DFT results

When gamma-TiCu in P4/nmm is calculated with PBE, the lattice constant a is 3.124 Å, the lattice constant c is 5.913 Å, the density is 6.414 g/cm³, the mean distance to the nearest neighbour is 2.604 Å and the shortest distance between two atoms is 2.567 Å. In experiments on it, a = 3.108 Å (B11). In experiments on TiCu (amorphous), the density is 6.25 g/cm³.
When Ag on the In site (Ag_In) in Ti2InC MAX phase (dopant: Ag, 25%) is calculated with r²SCAN, the lattice constant a is 3.114 Å, the lattice constant c is 14.12 Å, the mean distance from the doped site to its 12 nearest neighbours is 3.033 Å and the change in volume per atom is -1.497 %.
When In on the Zn site (In_Zn) in Mg2Cu3Zn in R-3m (1 of 4 replaced) is calculated with PBE, the lattice constant a is 5.090 Å, the lattice constant c is 12.37 Å, the mean distance from the doped site to its 6 nearest neighbours is 2.613 Å and the change in volume per atom is 2.735 %.
When Ge substituting for Al (5-fold site) in BaAl4 in I4/mmm (under +1.5% of biaxial strain in the (001) plane, 1 in 20) is calculated with LDA, the lattice constant a is 4.544 Å, the lattice constant c is 10.98 Å, the mean distance from the doped site to its 5 nearest neighbours is 2.650 Å and the change in volume per atom is -0.883 %.
We ran LDA on wurtzite indium phosphide and found that its lattice constant a is 4.111 Å, its lattice constant c is 6.753 Å, its density is 4.899 g/cm³, its mean distance to the nearest neighbour is 2.521 Å and its shortest distance between two atoms is 2.521 Å. In experiments on InP (P63mc), a = 4.142, c = 6.801 Å (nanostructure, X-ray diffraction). In experiments on InP (zincblende, F-43m), the density is 4810 kg/m³ (298 K).
We ran PBEsol on silver niobate in P4/mbm and found that its lattice constant a is 5.497 Å, its lattice constant c is 3.950 Å, its density is 6.924 g/cm³, its mean distance to the nearest neighbour is 2.083 Å and its mean distance from Nb to its 6 nearest neighbours is 1.986 Å. Measurements on AgNbO3 (P4/mbm) find a = 5.582, c = 3.959 Å (tetragonal P4/mbm, 733 K). Measurements on AgNbO3 (phase not stated) find a density of 6.8 g/cm³ (theoretical (X-ray) density).
When Sn on the Ga site (Sn_Ga) (site 1 of 2) in AlInGa2O6 in R3 (1 of 8 replaced) is calculated with r²SCAN, the lattice constant a is 5.107 Å, the lattice constant c is 13.77 Å, the mean distance from the doped site to its 6 nearest neighbours is 2.129 Å and the change in volume per atom is 2.890 %.
When naumannite (silver selenide) is calculated with PBE, the lattice constant a is 4.528 Å, the lattice constant b is 7.082 Å, the lattice constant c is 7.688 Å, the density is 7.939 g/cm³, the mean distance to the nearest neighbour is 2.678 Å and the shortest distance between two atoms is 2.669 Å. Measurements on Ag2Se (P212121) find a = 4.35, b = 7.075, c = 7.769 Å (powder X-ray diffraction, on the paper's own axes) and a density of 8 g/cm³.
When a Hf substitutional (Hf_Fe) in bcc iron in Im-3m (dopant: Hf, 12.5%) is calculated with PBE, the lattice constant a is 2.934 Å, the mean distance from the doped site to its 8 nearest neighbours is 2.541 Å and the change in volume per atom is 9.899 %.
When Sc2Al in P6_3/mmc is calculated with r²SCAN, the lattice constant a is 4.892 Å and the lattice constant c is 6.167 Å. In experiments on it, a = 4.888, c = 6.166 Å (Ni2In type, powder, X-ray diffraction).
We ran PBEsol on Cd on the Tl site (Cd_Tl) in NaTlO2 in R-3m (1 of 7 replaced) and found that its lattice constant a is 3.357 Å, its lattice constant c is 16.49 Å, its mean distance from the doped site to its 6 nearest neighbours is 2.298 Å and its change in volume per atom is -0.716 %.
We ran PBEsol on Ge on the Al site (Ge_Al) (next to 6 Al, 3 Nb and 3 Ti) in TiNb3Al2C2 in P3m1 (1 of 8 replaced) and found that its lattice constant a is 3.070 Å, its lattice constant c is 13.76 Å, its mean distance from the doped site to its 12 nearest neighbours is 2.945 Å and its change in volume per atom is -0.426 %.
When Pd2GeSi in P21 is calculated with PBEsol, the lattice constant a is 4.968 Å, the lattice constant b is 4.717 Å, the lattice constant c is 5.128 Å, the density is 8.722 g/cm³, the mean distance to the nearest neighbour is 2.484 Å and the β of the conventional cell is 96.45 °.
We ran PBEsol on Ti2CuAl in P4/mmm and found that its lattice constant a is 2.793 Å and its lattice constant c is 15.14 Å.
When Zn on the Al site (Zn_Al) in RhCuAl4 in I422 (1 of 16 replaced) is calculated with PBE, the lattice constant a is 6.030 Å, the lattice constant c is 5.080 Å, the mean distance from the doped site to its 15 nearest neighbours is 2.979 Å and the change in volume per atom is 0.012 %.
We ran PBE+D3(BJ) on Cu on the Mn site (Cu_Mn) in manganese chloride in Ccce (1 of 8 replaced) and found that its lattice constant a is 5.247 Å, its lattice constant b is 5.263 Å, its lattice constant c is 10.65 Å, its mean distance from the doped site to its 4 nearest neighbours is 2.284 Å and its change in volume per atom is -1.640 %.
We ran PBE on B on the C site (B_C) (site 2 of 5) in GeSi5C5Sn in P3m1 (dopant: B, 5%) and found that its lattice constant a is 3.257 Å, its lattice constant c is 16.82 Å, its mean distance from the doped site to its 4 nearest neighbours is 2.050 Å and its change in volume per atom is 0.719 %.
When hcp zirconium is calculated with PBE, the lattice constant a is 3.230 Å, the lattice constant c is 5.178 Å, the density is 6.475 g/cm³, the mean distance to the nearest neighbour is 3.191 Å and the shortest distance between two atoms is 3.191 Å. Experiment gives it a = 3.23, c = 5.15 Å (α, hcp, phase stable below 840 C) and a density of 6.5 g/cm³ (α).
We ran r²SCAN+D3(BJ) on Nb substituting for Mo (site 1 of 2) in WMo3Se8 in P-6m2 (1 in 9) and found that its lattice constant a is 3.317 Å, its lattice constant c is 25.89 Å, its mean distance from the doped site to its 6 nearest neighbours is 2.564 Å and its change in volume per atom is 0.363 %.
We ran PBEsol on Zn substituting for Al in AlB2 in P6/mmm (1 in 18) and found that its lattice constant a is 3.002 Å, its lattice constant c is 3.258 Å, its mean distance from the doped site to its 12 nearest neighbours is 2.398 Å and its change in volume per atom is 0.093 %.
We ran r²SCAN on In on the Sn site (In_Sn) in Ba2SnTiO6 in Fm-3m (1 of 4 replaced) and found that its lattice constant a is 8.164 Å, its mean distance from the doped site to its 6 nearest neighbours is 2.157 Å and its change in volume per atom is 1.174 %.
We ran PBE on a (001)-oriented slab of calcium bromide (approximately 11 Å thick) and found that its lattice constant a is 9.712 Å, its lattice constant b is 9.712 Å, its mean distance to the nearest neighbour is 2.838 Å and its height between the outermost atoms is 8.928 Å.
We ran PBE on LuBi2O4Cl in P4/mmm and found that its lattice constant a is 3.854 Å and its lattice constant c is 9.033 Å. Experiment gives LuBi2O4Cl (P4/mmm) a = 3.823, c = 8.856 Å (diffraction).
When Ta2VC3 in Immm is calculated with PBEsol, the lattice constant a is 3.081 Å, the lattice constant b is 4.364 Å, the lattice constant c is 9.227 Å, the density is 12.02 g/cm³, the mean distance to the nearest neighbour is 2.156 Å and the shortest distance between two atoms is 2.144 Å.
When YRh2Ge2 in I4/mmm is calculated with r²SCAN, the lattice constant a is 4.109 Å, the lattice constant c is 10.30 Å, the density is 8.400 g/cm³, the mean distance to the nearest neighbour is 2.586 Å and the shortest distance between two atoms is 2.441 Å. In the lab, it shows a = 4.103, c = 10.207 Å (diffraction).
When VSnS2Se2 in Pm is calculated with PBE+D3(BJ), the lattice constant a is 5.700 Å, the lattice constant b is 3.463 Å, the lattice constant c is 6.482 Å, the density is 5.085 g/cm³, the mean distance to the nearest neighbour is 2.448 Å and the β of the conventional cell is 91.83 °.
We ran r²SCAN on N on the O site (N_O) (site 1 of 4) in scandium tantalate in Pc (dopant: N, 12.5%) and found that its lattice constant a is 5.085 Å, its lattice constant b is 5.103 Å, its lattice constant c is 5.164 Å, its mean distance from the doped site to its 4 nearest neighbours is 2.224 Å and its change in volume per atom is 1.169 %.
When PtNiGeSi in Pmc2_1 is calculated with PBE, the lattice constant a is 3.548 Å, the lattice constant b is 5.998 Å, the lattice constant c is 5.484 Å, the density is 10.09 g/cm³, the mean distance to the nearest neighbour is 2.366 Å and the shortest distance between two atoms is 2.353 Å.
When Co on the Al site (Co_Al) (site 1 of 2) in ScInAl2O6 in R3 (1 of 8 replaced) is calculated with PBEsol, the lattice constant a is 5.114 Å, the lattice constant c is 13.19 Å, the mean distance from the doped site to its 6 nearest neighbours is 1.929 Å and the change in volume per atom is -0.281 %.
When Zr6PtGa2 in P-62m is calculated with PBE, the lattice constant a is 7.927 Å and the lattice constant c is 3.430 Å.
When B substituting for S in Bi3Te2S in P-3m1 (25% B) is calculated with PBE+D3(BJ), the lattice constant a is 4.263 Å, the lattice constant c is 23.28 Å, the mean distance from the doped site to its 3 nearest neighbours is 2.510 Å and the change in volume per atom is -1.832 %.
When Ag substituting for Cu in CuSe2 in Pnnm (1 in 8) is calculated with PBEsol, the lattice constant a is 4.993 Å, the lattice constant b is 6.158 Å, the lattice constant c is 3.764 Å, the mean distance from the doped site to its 6 nearest neighbours is 2.676 Å and the change in volume per atom is 2.249 %.